DFT results

At the r2SCAN+U level, a (010)-oriented surface of Ca2NiWO6 (P21/c, No. 14) shows an ionisation energy of 6.49 eV. According to r2SCAN, MnN (F-43m, No. 216) has a shear modulus of 38 GPa and a Young's modulus of 107 GPa. At the r2SCAN level, a (211)-oriented surface of Sc2Ti2O7 (Fd-3m, No. 227) (remark: perhaps lowered by a distortion) shows a surface energy γ of 1.12 J/m². According to r2SCAN+rVV10, the (100) surface of Ag2HgTeBr2 (Cmc21) has a surface energy γ of 0.25 J/m². According to r2SCAN, CsCO2N4 (P-1, No. 2) has a magnetic moment per atom of 0.00 μB per atom. According to r2SCAN, Rb2Mg3H8 (C2/m) has a bulk modulus of 27 GPa. According to r2SCAN, Ca6Mg7H26 (C2/m, No. 12) has a magnetic moment per atom of 0.00 μB per atom. According to r2SCAN, a (331)-oriented surface of antifluorite Rh2As has a work function of 4.68 eV. According to the RPA on formation and cohesion (on r2SCAN's orbitals), ScCo4Ge6 (I-42m, No. 121) has a RPA cohesive energy of 4.29 eV atom⁻¹. At the r2SCAN+U level, SrCu3Mn4O12 (Im-3, No. 204) shows a formation energy of -1.71 eV atom⁻¹. According to r2SCAN+DMFT at 600 K with a fixed double counting, Fe13Si2 (P-1, No. 2) has a smaller of the magnetic-ion shares of the valence and conduction band edge states in DMFT, taken as 0 when no gap exists or a wide band sets it of 0.00 % and a DMFT lasting moment m averaged over the Fe sites of 1.51 μB. At the r2SCAN level, a (231)-oriented surface of Zr4Ir (I4/m, No. 87) shows a work function of 3.61 eV. According to diffusion Monte Carlo on cohesion (with LDA's fixed nodes), Sc2O3 (R-3c, No. 167) has an E_coh (DMC) of 7.04 eV atom⁻¹. Measurements on Sc2O3 (Ia-3) find a cohesive energy of 7.03 eV per atom (with the zero-point motion left in, extrapolated to 0 K, from enthalpies of formation and atomisation). At the G0W0 with spin-orbit coupling level, Zn3Te2S (P3m1, No. 156) shows a calculated VBM–CBM gap of 1.38 eV. At the r2SCAN-L level, NaPtPb2 (Cmcm, No. 63) shows an average volume per atom of 25.6 A^3/atom. At the AFQMC on cohesion (with the RPA's size correction) level, cubic MgO2 shows an AFQMC cohesive energy of 4.28 eV atom⁻¹ and a relative correlation contribution to the cohesive energy of 45 %. Measurements on MgO2 (Pa-3) find a cohesive energy of 303.6 kcal/mol (single crystal, atomization enthalpy at 298.15 K).